## orthorhombic Nb₃TaAsSb₃ (Pmm2)
HSE06 results
E_form: -0.36 eV per atom

## LaIr (R-3m)
PBEsol results
volume: 29.3 A^3/atom

## monoclinic Ge₅Si₃ (Cm), biaxial ε_∥ = -2%, (010) plane
GFN1-xTB (tight binding) results
remark: without LO-TO splitting
highest Γ-point phonon frequency: 349 cm-1

## monoclinic Mg-Hf-Zr compound Mg₃Hf₅Zr (Cm)
r2SCAN results
bulk modulus K: 80 GPa

## PtSn2 (Pnnm)
r2SCAN+D3(BJ)+SOC results
N(E) within ~0.2 eV of E_F: 0.476 states/eV per atom

## Ag2SnCl6 (R-3)
PET-MAD-S 1.6 (machine-learned potential) results
remark: without LO-TO splitting
highest Γ-point phonon frequency: 292 cm-1

## monoclinic InSb₃SSe₅ (Cm)
rVV10 results
E_form: -0.33 eV per atom

## hexagonal Tl (P6₃/mmc)
r2SCAN results
volume: 30.2 A^3/atom
measured: volume = 28.04 Å³/atom (5 K, diffraction)

## tetragonal Ti-Cu-Ru-Rh compound Ti₈CuRuRh₂ (I4/mmm)
PBEsol results
min. optical phonon freq. at Γ (imag. as negative): 116.4 cm-1

## scheelite-type YAsO₄
r2SCANh results
volume: 11.6 A^3/atom
measured: YAsO4 (I41/amd): volume = 12.40 Å³/atom (diffraction)

## hexagonal tantalum vanadium boride (TaVB₄) (P6/mmm), superlattice period 1 + 1
r2SCAN results
D_calc: 9.010 g/cc
average distance from each atom to its closest neighbor: 1.960 angstrom
lattice constant a: 3.045 angstrom
cell length c: 6.313 angstrom
average nearest-neighbor distance around Ta (CN = 12): 2.419 angstrom
average nearest-neighbor distance around V (CN = 12): 2.308 angstrom

## monoclinic Lu₆P₃TeSe₂ (C2/m)
r2SCAN results
D_calc: 8.809 g/cc
average distance from each atom to its closest neighbor: 2.738 angstrom
lattice constant a: 6.850 angstrom
unit-cell parameter b: 11.86 angstrom
cell length c: 7.009 angstrom
β (conventional cell): 109.0 deg

## triclinic Al₂BaSiSe₆ (P1), biaxial ε_∥ = +2.4%, (010) plane
HSE06 results
calculated E_g: 3.48 eV

## orthorhombic SnRb₂BrI₃ (Immm)
r2SCAN results
volume: 47.3 A^3/atom

## TiGeO4 (I-4m2), +1% biaxial strain in the (001) plane
LDA results
volume: 11.0 A^3/atom

## monoclinic AgBO₂ (C2/c)
rVV10 results
E_form: -1.56 eV per atom

## trigonal Ti₂HfGeC₄ (P3m1)
PBEsol results
modulus of rigidity (Hill average): 55.14 GPa
aggregate Young's modulus Y (VRH): 148.7 GPa
elastic constant C11: 263.6 GPa
elastic constant C12: 132.2 GPa
elastic constant C13: 127.2 GPa

## tetragonal Fe-Pd-Cu compound FePdCu₂ (P4mm), +2% uniaxial deformation along [100], cell otherwise fixed
LDA results
net spin moment: 0.75 μ_B/atom

## tetragonal magnesium yttrium scandium phosphide (MgY₂ScP) (P4/mmm)
r2SCAN results
volume: 28.3 A^3/atom

## tetragonal Fe-Ni compound FeNi₄ (I4/m)
PBEsol results
volume: 10.5 A^3/atom

## trigonal In₆PAs₄Sb (P3m1)
PBEsol results
elastic constant C44: 20.76 GPa
polycrystalline Poisson's ratio ν (Hill average): 0.303
Vickers hardness (empirical model): 3.708 GPa
speed of sound (longitudinal, polycrystalline): 3.973 km/s
isotropic aggregate V_S: 2.113 km/s
θ_D from elastic constants: 229.6 K

## half-Heusler CoZrAs, biaxial ε_∥ = -2.4%, (001) plane
r2SCAN-L results
volume: 16.0 A^3/atom

## monoclinic Rb₄H₂O₂BrCl (Pm)
HSEsol results
ΔH_mix relative to Rb₂HOBr (P21/m) and Rb₂HOCl (P21/m): 1.99 meV per atom

## SrCaSb4 (P-1)
PET-OMat-S (machine-learned potential) results
volume: 31.0 A^3/atom